Calculated properties

crystal	symmetry	theory	result	experiment
trigonal Bi2O6Sr	P-31m	DFT-LDA	unit cell dimension a 5.531 Å; lattice parameter c 5.223 Å	a = 5.541, c = 5.34 Å (diffraction)
orthorhombic Cu3K3S7Th2	Cmcm	DFT-LDA	unit cell dimension a 3.961 Å; unit-cell parameter b 13.663 Å; lattice parameter c 24.161 Å	-